Simulation summary

| Formula | Space group | Case | Functional | Result | experimental value |
|---|---|---|---|---|---|
| MoIr3Co2 | P-6m2 | - | DFT-r2SCAN | crystallographic density D_x 16.12 g/cm³; ⟨d_NN⟩ 2.620 angstrom; lattice constant a 2.716 angstrom; unit-cell edge length c 12.74 angstrom; avg. NN distance at the Ir site (12 neighbors) 2.678 angstrom | - |
| AgZnTe2 | Amm2 | - | DFT-PBEsol | crystallographic density D_x 6.175 g/cm³; ⟨d_NN⟩ 2.631 angstrom; lattice constant a 8.695 angstrom; b 8.636 angstrom; unit-cell edge length c 12.27 angstrom | - |
| YScAl6 | P4/mmm | - | DFT-r2SCAN | crystallographic density D_x 3.400 g/cm³; ⟨d_NN⟩ 2.907 angstrom; lattice constant a 4.167 angstrom; unit-cell edge length c 8.320 angstrom; avg. NN distance at the Al site (12 neighbors) 2.945 angstrom | - |
| Pb4Sn3Se7 | R3m | - | DFT-r2SCAN | crystallographic density D_x 7.221 g/cm³; ⟨d_NN⟩ 3.039 angstrom; lattice constant a 4.320 angstrom; unit-cell edge length c 74.17 angstrom; avg. NN distance at the Se site (6 neighbors) 3.056 angstrom | - |
| CsKSF6 | P312 | - | DFT-HSE06 | crystallographic density D_x 2.668 g/cm³; ⟨d_NN⟩ 2.069 angstrom; lattice constant a 6.240 angstrom; unit-cell edge length c 5.871 angstrom; avg. NN distance at the S site (6 neighbors) 1.846 angstrom | - |
| Co2Al5 | R-3m | spins alternating (11-20) planes | DFT-PBEsol | crystallographic density D_x 4.389 g/cm³; ⟨d_NN⟩ 2.523 angstrom | Co2Al5 (P63/mmc): density 4.329 g/cm³ (X-ray) |
| SnO2 | Fd-3m | - | DFT-r2SCAN | crystallographic density D_x 5.596 g/cm³; ⟨d_NN⟩ 2.100 angstrom; lattice constant a 8.944 angstrom; avg. NN distance at the O site (3 neighbors) 2.100 angstrom | SnO2 (tetragonal, P42/mnm): density 6.85 g/cm³ (298 K) |
| MgAgPt3Si | R3m | - | DFT-r2SCAN | crystallographic density D_x 12.87 g/cm³; ⟨d_NN⟩ 2.530 angstrom; lattice constant a 5.456 angstrom; unit-cell edge length c 11.19 angstrom; avg. NN distance at the Ag site (16 neighbors) 3.066 angstrom | - |
| NdOBiS2 | P4/nmm | - | rev-vdW-DF2 | crystallographic density D_x 6.605 g/cm³; ⟨d_NN⟩ 2.509 angstrom; lattice constant a 3.979 angstrom; unit-cell edge length c 13.76 angstrom; avg. NN distance at the Nd site (4 neighbors) 2.320 angstrom | a = 3.98, c = 13.56 Å (powder) |
| Co4Ni3Ga | I4/mmm | - | DFT-PBEsol | crystallographic density D_x 9.362 g/cm³; ⟨d_NN⟩ 2.437 angstrom; lattice constant a 3.456 angstrom; unit-cell edge length c 14.30 angstrom; avg. NN distance at the Co site (12 neighbors) 2.472 angstrom | - |
| Y2S2Se | C2 | - | DFT-HSE06 | crystallographic density D_x 3.913 g/cm³; ⟨d_NN⟩ 2.736 angstrom; lattice constant a 6.745 angstrom; b 12.55 angstrom; unit-cell edge length c 6.748 angstrom; conventional-cell β 107.6 degrees | - |
| BaPbGa4O8 | Pm | - | DFT-r2SCAN | crystallographic density D_x 5.695 g/cm³; ⟨d_NN⟩ 1.929 angstrom; lattice constant a 5.285 angstrom; b 8.763 angstrom; unit-cell edge length c 5.380 angstrom; conventional-cell β 118.4 degrees | - |